Calculated properties

CsSnBr3 [Pm-3m], lattice fixed to that of CsSnI3 by PET-OMat-S (machine-learned potential) => longitudinal sound velocity v_l (polycrystalline) 2.030 km s⁻¹, transverse acoustic velocity v_T in polycrystalline form 1.246 km s⁻¹, Debye temperature Θ_D from the average sound velocity 111.2 K
ordered NiSi0.25Ge0.75 [Pm], biaxial ε_∥ = +3%, (100) plane by r2SCAN => DOS within ~0.2 eV of E_F 0.320 states/eV per atom
ScInN2 [P4/mmm] by PBEsol => elastic constant C33 309.7 GPa, elastic constant C44 129.9 GPa
IrRh2Sn [I4/mmm], +3.6% uniaxial strain along [001], other dimensions held by r2SCAN => DOS within ~0.2 eV of E_F 1.179 states/eV per atom, mean Fermi speed 2.271 10⁵ m/s, strain energy E_s 20.46 meV atom⁻¹, uniaxial stress σ (positive in tension) 11.67 GPa
InAl3P2As2 [Pmm2], +0.8% [100] uniaxial strain by GLLB-SC => directionally averaged hole effective mass (harmonic mean) 0.307 m_0
Pt by PBEsol => elastic constant C44 78.84 GPa, Poisson's ratio (Hill) 0.393, longitudinal sound velocity v_l (polycrystalline) 4.197 km s⁻¹, transverse acoustic velocity v_T in polycrystalline form 1.762 km s⁻¹, Debye temperature Θ_D from the average sound velocity 240.5 K [experiment: C44 76.5 GPa (fcc), Poisson's ratio 0.39 (298 K, annealed), longitudinal speed of sound 3.96 km/s (298 K), transverse speed of sound 1730 m/s (293 K), Debye temperature 225 K]
LiGeH3O3 [Pna2_1] by PBE+D3(BJ) => conduction-band effective mass 1.03 m_0
V3C2 [Pnma] by PBE => DOS within ~0.4 eV of E_F 0.613 states/eV per atom
LiFeS2 [C2/m] by PBEsol => average volume per atom 14 Å^3/atom
antifluorite Li2S, biaxial ε_∥ = -2%, (001) plane by HSE06@PBE => calculated smallest valence-to-conduction band gap at the same k-point 5.543 eV
YInGa2N4 [Cm] by vdW-DF2 => calculated smallest valence-to-conduction band gap at the same k-point 0.763 eV
rock salt AlN, biaxial ε_∥ = -3%, (001) plane by PBEsol => lowest Γ-point phonon frequency excluding acoustic modes (imaginary reported as negative) 368.5 cm-1
ZrPtAs2Cl2 [P2/m], under 6 GPa by PW91 => DOS within ~0.2 eV of E_F 0.346 states/eV per atom
thortveitite-type Y2Si2O7 by r2SCAN => lattice constant a 6.883 Å, unit-cell edge length b 8.994 Å, lattice parameter c 4.736 Å, crystal density 4.004 g/cc, mean nearest-neighbour distance 1.741 Å, β (conventional cell) 101.8 ° [experiment: a = 6.875, b = 8.97, c = 4.721 Å (powder diffraction, on the paper's own axes), density 4.02 g/cm³ (β, theoretical (X-ray) density)]
Pd by GFN1-xTB (tight binding) => Hill shear modulus 8.46 GPa, VRH-averaged elastic modulus E 24.90 GPa, elastic constant C11 151.0 GPa, elastic constant C12 148.5 GPa, elastic constant C44 22.55 GPa, Poisson's ratio (Hill) 0.472 [experiment: shear modulus 43.6 GPa (fcc), Young's modulus 123 GPa (fcc), C11 227.1 GPa (cubic, single crystal), C12 176 GPa (fcc, 298 K), C44 71.7 GPa (single crystal), Poisson's ratio 0.394 (fcc, 298 K, annealed)]
Al2GeSiO7 [Cm], biaxial ε_∥ = -2.25%, (001) plane by PBEsol => lattice constant a 6.209 Å, unit-cell edge length b 7.662 Å, lattice parameter c 4.988 Å, crystal density 3.941 g/cc, mean nearest-neighbour distance 1.702 Å, smallest first-neighbour distance of silicon 1.588 Å
YSc6AlN8 [Pmm2] by PBE => lattice constant a 3.187 Å, unit-cell edge length b 4.562 Å, lattice parameter c 12.78 Å, crystal density 4.447 g/cc, mean nearest-neighbour distance 2.225 Å, smallest first-neighbour distance of yttrium 2.281 Å
Pb4C3Ge [P-43m] by LDA => bulk modulus B_0 86 GPa
HfSiO4 [F-43m] by HSE06 => calculated band-gap energy 6.3 eV [experiment: HfSiO4 (amorphous): band gap 6.0 eV]
ordered Sn0.125Si0.375Ge0.5 [Amm2], biaxial ε_∥ = +2.4%, (001) plane by PBEsol => average volume per atom 24 Å^3/atom
RuCoPdNi [Pmmm], -1.5% biaxial strain in the (001) plane by PET-OMat-S (machine-learned potential) => strain energy E_s 5.326 meV atom⁻¹, ⟨σ_∥⟩ (tension positive) -4.609 GPa
CdZn4Te5 [I-4m2], +1.5% biaxial strain in the (001) plane, other dimensions held by MACE-MPA-0 (machine-learned potential) => strain energy E_s 3.901 meV atom⁻¹, ⟨σ_∥⟩ (tension positive) 1.288 GPa
BaFe2PAs [I4mm], (110)-plane biaxial strain: +3%, cell clamped out of plane by PBEsol => DOS within ~0.2 eV of E_F 0.583 states/eV per atom, strain energy E_s 20.18 meV atom⁻¹, ⟨σ_∥⟩ (tension positive) 5.609 GPa
CdSnS2 [P-6m2] by MACE-MPA-0 (machine-learned potential) (remark: doubtful: it includes the strain energy of another functional's geometry) => heat of formation -0.3 eV atom⁻¹